compound & symmetry & case & lab value & theory & remark & result \\
\hline
zinc-blende CdSe & #216 & (110)-oriented surface, slab thickness = 4.4 Å & - & revPBE & doubtful: it includes the strain energy of another functional's geometry & surface energy σ 0.14 J/m² \\
S1 Se2 Y2 & #187 & - & - & MACE-MPA-0 (machine-learned potential) & - & G$_{Hill}$ 15.49 GPa; Young's modulus (Voigt–Reuss–Hill average) 41.91 GPa; second-order elastic constant C$_{11}$ 88.47 GPa; second-order elastic constant C$_{12}$ 67.06 GPa; second-order elastic constant C$_{13}$ -1.47 GPa; second-order elastic constant C$_{33}$ 124.1 GPa \\
clinoenstatite-type MgGeO$_3$ & - & - & MgGeO3 (Pbca): optical gap = 5.68 eV (polycrystal, 295 K, diffuse reflectance) & PBE0@PBE & - & calculated largest energy gap near the Fermi level 5.071 eV; calculated E$_{LUMO}$ − E$_{HOMO}$ 5.071 eV \\
anatase-type ZrO$_2$ & - & - & ZrO2 (P21/c): volume = 11.73 Å³/atom (298 K, diffraction) & MACE-MPA-0 (machine-learned potential) & - & mean atomic volume 15.0 Å³/atom \\